Computed values

## Sr2Hf2SiCl5 in Immm, no. 71
MACE-MPA-0 (machine-learned potential) results
average volume per atom: 24.4 Å3/atom

## Ga2AsBi in P-4m2, no. 115, pressurized to 0.5 GPa
DFT-PBEsol results
average volume per atom: 21.8 Å3/atom

## SrPt2As2 in P4/nmm, -1.6% biaxial strain in the (100) plane
PET-OMat-S (machine-learned potential) results
average volume per atom: 20.2 Å3/atom

## BaGeO3 in R32
MACE-MPA-0+D3(BJ) (machine-learned potential) results
average volume per atom: 14.6 Å3/atom

## ordered Bi2Se1.5Te1.5 in Pm, no. 6, biaxially strained by +1.5% in the (001) plane
SevenNet-0+D3(BJ) (machine-learned potential) results
average volume per atom: 29.9 Å3/atom

## PdNiGeSi in Pmm2, no. 25
SevenNet-l3i5 (machine-learned potential) results
remark: doubtful: it relaxed to a cell whose proportions differ from the given one's by over 8%
average volume per atom: 14.0 Å3/atom

## HfZrSe4 in P4/mmm
PBE+rVV10L results
average volume per atom: 23.4 Å3/atom

## SrCoGe (strontium cobalt germanide) in P2_12_12_1, no. 19
DFT-PBE results
average volume per atom: 22.2 Å3/atom

## Pb2BiTaO6 (lead bismuth tantalum oxide) in P4/mmm, no. 123
MACE-MPA-0 (machine-learned potential) results
average volume per atom: 15.6 Å3/atom

## In3P2As in P3m1, +2% biaxial strain in the (0001) plane
SevenNet-0 (machine-learned potential) results
average volume per atom: 28.0 Å3/atom

## ordered Na0.5Li0.5I3O8 in P-4, no. 81, biaxially strained by -0.8% in the (100) plane
PET-OMat-S (machine-learned potential) results
remark: doubtful: the cells may differ in a second way, such as a distortion that only some of them made, so their differences needn't come from the stated change
average volume per atom: 16.4 Å3/atom

## RbBe2BO3F2 in R32
PET-MAD-S 1.6 (machine-learned potential) results
average volume per atom: 12.5 Å3/atom
measured: volume = 12.53 Å³/atom (293 K, diffraction)

## CoCuSi2 in Pmn21
DFT-PBE results
average volume per atom: 12.5 Å3/atom

## BaMg2Bi2 intermetallic in P-3m1, no. 164, biaxially strained by +3% in the (0001) plane
PET-OMAD-S+D3(BJ) (machine-learned potential) results
average volume per atom: 32.8 Å3/atom
measured: unstrained BaMg2Bi2 (P-3m1): volume = 33.63 Å³/atom (diffraction)

## ordered Sc0.25Ga0.25Al0.5N in Cm, no. 8, under uniaxial strain of -1.5% in the [010] direction
DFT-PBE results
average volume per atom: 11.9 Å3/atom

## AgNbN2 (silver niobium nitride) in R-3m, no. 166
DFT-PBE results
average volume per atom: 12.8 Å3/atom